Mg3Au (P63/mmc): calculated and measured properties

### Volume
| source | value | notes |
|---|---|---|
| measured | 19.72 Å³/atom | diffraction |
| MACE-MPA-0 (machine-learned potential) | 20.43 Å³/atom | calculated |
| PBEsol | 19.86 Å³/atom | calculated |
| PET-OMAD-S (machine-learned potential) | 19.84 Å³/atom | calculated |
| WC | 18.85 Å³/atom | calculated |
| optB88-vdW | 20.55 Å³/atom | calculated |
| PBE+D3(BJ) | 18.33 Å³/atom | calculated |
| PBE | 20.45 Å³/atom | calculated |
| r²SCAN | 20.02 Å³/atom | calculated |
| SevenNet-l3i5 (machine-learned potential) | 20.51 Å³/atom | calculated |
| EAM (force field) | 22.72 Å³/atom | calculated |
| PET-MAD-S 1.6 (machine-learned potential) | 18.97 Å³/atom | calculated |

### Lattice constant c
| source | value | notes |
|---|---|---|
| measured | 8.44 Å | DO_18 |
| measured | 8.46 Å | DO18 |
| PBE | 8.529 Å | calculated |
| r²SCAN | 8.443 Å | calculated |
| PBEsol | 8.495 Å | calculated |
| PBE+D3(BJ) | 4.738 Å | calculated |

### Lattice constant a
| source | value | notes |
|---|---|---|
| measured | 4.64 Å | DO18 |
| PBE | 4.706 Å | calculated |
| PBEsol | 4.646 Å | calculated |
| r²SCAN | 4.667 Å | calculated |
| PBE+D3(BJ) | 5.979 Å | calculated |